Calculated properties

r2SCAN gives NaPrMn2O6 in Pmn21 a volume of 10 Å³ per atom.

r2SCAN+U predicts that rhombohedral NaTlFe2O6 in #146 has a volume of 11 Å³ per atom.

r2SCAN gives tetragonal Sr2PtGeO6 in #87 a volume of 12 Å³ per atom.

PBE predicts that hexagonal TmIr2B in #180 has a volume of 16 Å³ per atom.

r2SCAN gives monoclinic K4PbO3 in #4 a volume of 21 Å³ per atom. Experimentally, K4PbO3 (Pbca) has a volume of 21.81 Å³/atom (diffraction).

PBE predicts that hexagonal Ti5Sb3 in #193 has a volume of 19 Å³ per atom. Experimentally, Ti5Sb3 (Pnma) has a volume of 19.00 Å³/atom (diffraction).

r2SCAN gives Zn2Sn2AsP3 in R3m a volume of 23 Å³ per atom.

r2SCAN+U predicts that monoclinic iron(III) fluoride in #5 has a volume of 14 Å³ per atom. When FeF3 (R-3c) is measured, the volume is 12.98 Å³/atom (diffraction).

r2SCAN predicts that ZrCu in P4/nmm has a volume of 17 Å³ per atom.

r2SCAN gives half-Heusler TiNiGe in #216 a volume of 15 Å³ per atom.

PBE predicts that rhombohedral lithium gallium selenide in #155 has a volume of 30 Å³ per atom. Experimentally, LiGaSe2 (Pna21) has a volume of 22.98 Å³/atom (diffraction).

r2SCAN+rVV10 predicts that cubic Rb2CdI4 in #227 has a volume of 48 Å³ per atom.

PBE predicts that tetragonal RbKTe in #129 has a volume of 46 Å³ per atom.

r2SCAN+U predicts that tetragonal double perovskite Sr2NiOsO6 has a volume of 12 Å³ per atom.

HSE06 gives rhombohedral Na2TiTeO6 in #146 a volume of 12 Å³ per atom.

r2SCAN predicts that monoclinic Ag2RuSbO6 in #6 has a volume of 13 Å³ per atom.